{"formula": "In₂NaKTe₄", "sg": "I422", "xc": "r2SCAN+rVV10", "average volume per atom [A^3/atom]": 32}
{"formula": "TiLa₂H₂O₄", "sg": "Fmm2", "xc": "r2SCANh", "calculated energy band gap [eV]": 3.0}
{"formula": "YGd₂S₄", "sg": "P4/mmm", "xc": "DFT-r2SCAN", "magnetic moment [Bohr magnetons per atom]": 0.0}
{"formula": "Ni₃Hf₂Si₈", "sg": "Amm2", "xc": "DFT-r2SCAN", "average volume per atom [A^3/atom]": 14}
{"formula": "Tl2CdO2", "sg": "P-3m1", "xc": "r2SCAN+rVV10", "magnetic moment [Bohr magnetons per atom]": 0.0}
{"formula": "CrRb₂Cl₄", "sg": "P2₁/c", "xc": "r2SCAN+U+rVV10", "largest atomic magnetic moment [Bohr magnetons]": 3.44, "spontaneous magnetization [T]": 0.00, "E(lowest non-FM order) − E(FM) [meV per magnetic atom]": -1, "measured": "CrRb2Cl4 (K2NiF4 type, I4/mmm): ordered moment = 3.8 μB (for Cr, 4.3 K, neutron scattering); CrRb2Cl4 (phase not stated): saturation magnetisation = 0.227 T"}
{"formula": "Be₃FeTi₃Si₂", "sg": "P6̄2m", "xc": "DFT-PBE", "mass per unit volume [g/cm^3]": 4.18, "E_hull (compound itself excluded from the hull) [meV atom⁻¹]": 103, "cohesive energy [eV per atom]": 5.01, "DOS at E_F [per eV per atom]": 0.52}
{"formula": "niningerite (MgS)", "xc": "DFT-HSE06", "calculated energy band gap [eV]": 3.8}
{"formula": "Rh₃ErB₂", "sg": "P6/mmm", "xc": "DFT-PBE", "shear modulus G [GPa]": 110, "Young's modulus of elasticity [GPa]": 281}
{"formula": "GdO₂H₂Cl", "sg": "P2₁/m", "xc": "r2SCAN+rVV10", "formation enthalpy [eV per atom]": -2.3}
{"formula": "CoTa₇Ge₂", "sg": "Cmc2₁", "xc": "DFT-PBE", "calculated energy band gap [eV]": 0.0}
{"formula": "Na₄SiO₄", "sg": "P1", "xc": "a learned potential, on a structure that the potential relaxed and DFT didn't", "volume of the MLFF-optimized structure without DFT optimization [A^3/atom]": 13.63, "MLIP formation energy (MLIP-relaxed structure, no DFT relaxation) [eV per atom]": -2.294, "energy relative to competing phases from a machine-learning potential, on a geometry optimized with the potential but not with DFT [meV atom⁻¹]": 85, "measured": "Na4SiO4 (P-1): volume = 12.71 Å³/atom (diffraction), formation enthalpy = -503.5 kcal/mol, or -2.426 eV/atom (298 K)"}